Crystal	Space group	Case	expt.	Method	Cell volume per atom [Å3/atom]
AgBO2	I-42d	-	-	LDA	9
MgZrO3	Imma	-	-	rigid-ion Morse (force field)	12
ordered YZrGe0.5Si0.5	P4mm	-	-	GGA-PBEsol	22
Ni2Sc2Si	Immm	-	-	vdW-DF2	16
ordered Sc4ZrZn0.5Hg0.5	I4/mmm	-	-	HSE	23
VGe2	P6_222	-	-	r²SCAN	14
Al3B2P3As2	R3m	ε_biax = +1.5% in the (0001) plane	-	OFR2	18
Zr6AlC	R-3	-	-	MACE-MPA-0 (machine-learned potential)	20
Zn2BeSe3	P3m1	external pressure of 1 GPa	-	r²SCAN	21
NiNbGe	P4/nmm	-	-	MACE-MPA-0 (machine-learned potential)	15
Ba2Ag2SnAs	P-6m2	-	-	MACE-MPA-0 (machine-learned potential)	31
ordered Cd0.5Hg0.25Zn0.25Se	P-4m2	-	-	GGA-PBEsol	27
RuCa2N2	I4/mmm	-	-	GGA-PBEsol	15
LaGaIn2O6	R-3	-	-	HSE	14
Cu5Be3S6Se2	P3m1	-	-	MACE-MPA-0 (machine-learned potential)	17
Al3W3Nb2TaTi3	Imm2	-	-	N12	16
AlCdSiN3	P2_1	ε_biax = -1.5% in the (100) plane	-	HSE	11
Lu2AlGaN4	C2/m	-	-	GGA-PBEsol	11
ordered Si0.75Ge0.25	C2/m	-	-	HSE	21
ZnLaAs	P6_3/mmc	-	-	optPBE-vdW	23
Ga2SrO4	P2_1	-	Ga2SrO4 (P21/c): volume = 14.42 Å³/atom (diffraction)	GGA-PBEsol	14
HgSnSe2	Pmmn	-	-	optPBE-vdW	30
PtB	C2/m	-	PtB (P63/mmc): volume = 9.91 Å³/atom (diffraction)	r²SCAN	12
GaTiSb	P4/nmm	-	-	GGA-PBEsol	19